Calculations on Co5TeO8 in R-3m with r2SCAN+U+rVV10 yield a volume of 11.1 Å^3/atom.
Calculations on Zr2MoN3 in P-62m with DFT-r2SCAN yield a ΔEf of -1.42 eV per atom.
With DFT-r2SCAN, we obtain for LaAlO3 in P63/mmc a volume of 13.6 Å^3/atom. Measurements on LaAlO3 (Pm-3m) find a volume of 11.08 Å³/atom (diffraction).
With r2SCAN+rVV10, we obtain for Zr3O7 in Pc a highest magnetic moment on any atom of 0.55 Bohr magnetons, a μ_0M_s of 0.00 T and a FM stabilisation energy against the most favourable competing order of -42 meV per magnetic atom.
Calculations on GaTaO2 in Cmmm with DFT-r2SCAN yield a magnetic moment per atom of 0.00 μB per atom.
Calculations on CuPt3CrS5 in P-1 with r2SCAN+rVV10 (remark: the magnetic order is undecided) yield a highest magnetic moment on any atom of 2.82 Bohr magnetons, a μ_0M_s of 0.00 T, an unsigned degree of spin polarisation at EF of 22 % and a FM stabilisation energy against the most favourable competing order of -1 meV per magnetic atom.
With DFT-r2SCAN, we obtain for a (121) slab of V8WGe in I41/a a surface energy γ of 2.73 J/m².
With DFT-r2SCAN, we obtain for Co2Pt3 in P4132 a volume of 13.8 Å^3/atom.
With DFT-r2SCAN, we obtain for a (100) slab of CdTe in Pbca an IP of 5.59 eV. When CdTe (F-43m) is measured, the ionisation energy is 5.8 eV.
Calculations on Mg2Mn2VO5 in Immm with r2SCAN+U yield a volume of 10.1 Å^3/atom.
Calculations on MnFe6In3GaGeO18 in Pnn2 with r2SCAN+U yield a G of 71 GPa and an elastic modulus of 188 GPa.
With DFT-r2SCAN, we obtain for Zr2Ta8Mn9 in I4/mmm a ΔEf of -0.08 eV per atom.
With DFT-HSE06, we obtain for CsAu in P-43n a theoretical smallest valence-to-conduction band separation at the same k-point of 1.77 eV and a theoretical band gap with SOC of 1.57 eV. In experiments on CsAu (Pm-3m), the optical gap is 2.5 eV (strong excitonic absorption threshold, weaker absorption at lower energies, optical absorption).
With DFT-r2SCAN, we obtain for TiMnRuAl in F-43m a magnetic moment per atom of 0.00 μB per atom.
Calculations on RbSb in P212121 with r2SCAN+rVV10 yield a calculated density of 4.11 g cm⁻³, an E_compound − E_competing phases of -41 meV per atom and an atomization energy per atom of 2.38 eV per atom. In the lab, RbSb (P212121) shows a density of 4.08 g/cm³ (X-ray).
With DFT-r2SCAN, we obtain for ScRh3Al in C2/m a G of 81 GPa and an elastic modulus of 212 GPa.
With DFT-r2SCAN, we obtain for FeRuGe in Pnma a highest magnetic moment on any atom of 2.98 Bohr magnetons, a μ_0M_s of 0.94 T, an unsigned degree of spin polarisation at EF of 8 % and a FM stabilisation energy against the most favourable competing order of 52 meV per magnetic atom.
With DFT-r2SCAN, we obtain for Mg2O in P-3m1 a volume of 13.3 Å^3/atom.
Calculations on LaBeGa in P-6m2 with DFT-r2SCAN yield a ΔEf of -0.39 eV per atom.
Calculations on MgScSbO5 in P-1 with r2SCAN+rVV10 yield a ΔEf of -2.73 eV per atom.
With DFT-HSE06, we obtain for NaLiLu2(NO3)8 in P1 a volume of 12.8 Å^3/atom.
Calculations on La4NiZr2N7 in Immm with DFT-r2SCAN yield a G of 41 GPa and an elastic modulus of 112 GPa.
With DFT-r2SCAN, we obtain for Ta2CuB2 in Pmmn a calculated density of 13.00 g cm⁻³, an E_compound − E_competing phases of 37 meV per atom, an atomization energy per atom of 7.11 eV per atom and an electronic density of states at the Fermi level N(EF) of 0.22 per eV per atom.
With DFT-r2SCAN, we obtain for Li2Mn3Al3B16 in P6/mmm a highest magnetic moment on any atom of 3.19 Bohr magnetons, a μ_0M_s of 0.00 T, an unsigned degree of spin polarisation at EF of 0.00 % and a FM stabilisation energy against the most favourable competing order of -40 meV per magnetic atom.
With G0W0 from r2SCAN, we obtain for CdV2O6 in Pbcn a theoretical minimum direct gap minus fundamental gap from G0W0, excluding exciton binding of 0.03 eV.
With DFT-r2SCAN, we obtain for Ba3NiTe4 in Cmcm a ΔEf of -1.60 eV per atom.
With DFT-r2SCAN, we obtain for AgF2 in Pna21 a volume of 14.1 Å^3/atom. Experiment gives AgF2 (Pbca) a volume of 13.80 Å³/atom (diffraction).
Calculations on ZnSc2CrO6 in P1 with r2SCAN+U yield a highest magnetic moment on any atom of 1.68 Bohr magnetons, a μ_0M_s of 0.21 T and a FM stabilisation energy against the most favourable competing order of 2 meV per magnetic atom.
Calculations on the (101) surface of ZrReN2 in Pnma with DFT-PBEsol yield a WF of 3.52 eV.
Calculations on RbNaCoMnSe3 in C2/m with DFT-r2SCAN yield a ΔEf of -0.94 eV per atom.
Calculations on Ba4ZrTi3(BO3)8 in R-3c with r2SCAN+rVV10 yield a bulk modulus of 107 GPa.
With r2SCAN+rVV10, we obtain for Ni3PdSb3 in P-3m1 a calculated density of 9.19 g cm⁻³, an E_compound − E_competing phases of 90 meV per atom, an atomization energy per atom of 4.14 eV per atom and an electronic density of states at the Fermi level N(EF) of 0.43 per eV per atom.